Relaxed structures from a DFT study of 2H-MoSe2 (P63/mmc) with S on 1% of the Se sites (3.2×10²⁰ cm⁻³); bulk layered crystal, periodic array of neutral dopants, at the undoped r2SCAN+rVV10 lattice

They can include metastable forms, forms that only their symmetry keeps from distorting, and reference structures, such as a clean host or a free molecule. Many lattices were held, and may come from another functional.

A doped cell (50 Mo, 1 S and 99 Se atoms), relaxed in r2SCAN+rVV10 on the undoped crystal's lattice:
150
Lattice="0 0 -13.0926 8.2634 -14.3126 0 -16.5267 0 0" pbc="T T T"
Se -6.61 -13.359 -11.477
Se -3.307 -13.358 -11.478
Se 0 -13.358 -11.479
Se 3.307 -13.358 -11.478
Se 6.61 -13.359 -11.477
Se -8.263 -10.495 -11.477
Se -4.959 -10.496 -11.477
Se -1.653 -10.496 -11.479
Se 1.653 -10.496 -11.479
Se 4.959 -10.496 -11.477
Se -9.916 -7.635 -11.478
Se -6.611 -7.635 -11.478
Se -3.306 -7.634 -11.479
Se 0 -7.633 -11.48
Se 3.306 -7.634 -11.479
Se -11.569 -4.771 -11.479
Se -8.263 -4.771 -11.479
Se -4.958 -4.771 -11.479
Se -1.653 -4.77 -11.479
Se 1.653 -4.77 -11.479
Se -13.222 -1.908 -11.478
Se -9.916 -1.908 -11.479
Se -6.61 -1.908 -11.479
Se -3.304 -1.908 -11.478
Se 0 -1.907 -11.477
Mo -8.263 -12.404 -9.819
Mo -4.959 -12.404 -9.816
Mo -1.653 -12.404 -9.819
Mo 1.653 -12.404 -9.819
Mo 4.959 -12.404 -9.816
Mo -9.915 -9.542 -9.816
Mo -6.611 -9.542 -9.816
Mo -3.306 -9.542 -9.819
Mo 0 -9.542 -9.82
Mo 3.306 -9.542 -9.819
Mo -11.568 -6.679 -9.819
Mo -8.263 -6.679 -9.819
Mo -4.958 -6.679 -9.819
Mo -1.653 -6.679 -9.82
Mo 1.653 -6.679 -9.82
Mo -13.221 -3.816 -9.819
Mo -9.916 -3.817 -9.82
Mo -6.611 -3.817 -9.82
Mo -3.305 -3.816 -9.819
Mo 0 -3.816 -9.819
Mo -14.874 -0.953 -9.816
Mo -11.569 -0.954 -9.819
Mo -8.263 -0.954 -9.82
Mo -4.958 -0.954 -9.819
Mo -1.652 -0.953 -9.816
Se -6.614 -13.357 -8.156
Se -3.305 -13.359 -8.158
Se 0 -13.359 -8.159
Se 3.305 -13.359 -8.158
Se 6.614 -13.357 -8.156
Se -8.263 -10.499 -8.156
Se -4.958 -10.496 -8.158
Se -1.652 -10.496 -8.159
Se 1.652 -10.496 -8.159
Se 4.958 -10.496 -8.158
Se -9.916 -7.633 -8.158
Se -6.611 -7.633 -8.158
Se -3.305 -7.633 -8.159
Se 0 -7.633 -8.16
Se 3.305 -7.633 -8.159
Se -11.569 -4.771 -8.159
Se -8.263 -4.771 -8.16
Se -4.958 -4.771 -8.159
Se -1.653 -4.771 -8.159
Se 1.653 -4.771 -8.159
Se -13.221 -1.908 -8.158
Se -9.916 -1.908 -8.16
Se -6.611 -1.908 -8.16
Se -3.306 -1.908 -8.158
Se 0 -1.909 -8.158
Se -4.978 -12.405 -4.931
Se -1.657 -12.405 -4.935
Se 1.657 -12.405 -4.935
Se 4.978 -12.405 -4.931
Se -9.905 -9.558 -4.931
Se -6.621 -9.558 -4.931
Se -3.31 -9.544 -4.935
Se 0 -9.543 -4.935
Se 3.31 -9.544 -4.935
Se -11.566 -6.682 -4.935
Se -8.263 -6.683 -4.937
Se -4.961 -6.682 -4.935
Se -1.653 -6.679 -4.935
Se 1.653 -6.679 -4.935
Se -13.223 -3.813 -4.935
Se -9.916 -3.817 -4.936
Se -6.611 -3.817 -4.936
Se -3.304 -3.813 -4.935
Se 0 -3.812 -4.935
Se -11.572 -0.953 -4.937
Se -8.263 -0.954 -4.936
Se -4.955 -0.953 -4.937
Se -14.883 -0.937 -4.931
Se -1.644 -0.937 -4.931
S -8.263 -12.404 -4.767
Mo -3.312 -13.358 -3.276
Mo 0 -13.358 -3.277
Mo 3.312 -13.358 -3.276
Mo -6.635 -13.344 -3.262
Mo 6.635 -13.344 -3.262
Mo -8.263 -10.524 -3.262
Mo -4.961 -10.498 -3.271
Mo -1.654 -10.496 -3.276
Mo 1.654 -10.496 -3.276
Mo 4.961 -10.498 -3.271
Mo -9.913 -7.639 -3.276
Mo -6.614 -7.639 -3.276
Mo -3.306 -7.635 -3.276
Mo 0 -7.633 -3.276
Mo 3.306 -7.635 -3.276
Mo -11.569 -4.771 -3.277
Mo -8.263 -4.772 -3.276
Mo -4.958 -4.771 -3.277
Mo -1.652 -4.769 -3.276
Mo 1.652 -4.769 -3.276
Mo -13.225 -1.903 -3.276
Mo -9.917 -1.908 -3.276
Mo -6.609 -1.908 -3.276
Mo -3.302 -1.903 -3.276
Mo 0 -1.905 -3.271
Se -8.263 -12.404 -1.566
Se -4.961 -12.405 -1.612
Se -1.655 -12.405 -1.618
Se 1.655 -12.405 -1.618
Se 4.961 -12.405 -1.612
Se -9.914 -9.544 -1.612
Se -6.613 -9.544 -1.612
Se -3.306 -9.542 -1.615
Se 0 -9.543 -1.616
Se 3.306 -9.542 -1.615
Se -11.566 -6.681 -1.618
Se -8.263 -6.681 -1.616
Se -4.96 -6.681 -1.618
Se -1.654 -6.679 -1.616
Se 1.654 -6.679 -1.616
Se -13.222 -3.814 -1.618
Se -9.916 -3.817 -1.617
Se -6.611 -3.817 -1.617
Se -3.305 -3.814 -1.618
Se 0 -3.816 -1.615
Se -14.875 -0.951 -1.612
Se -11.57 -0.953 -1.616
Se -8.263 -0.954 -1.617
Se -4.956 -0.953 -1.616
Se -1.651 -0.951 -1.612
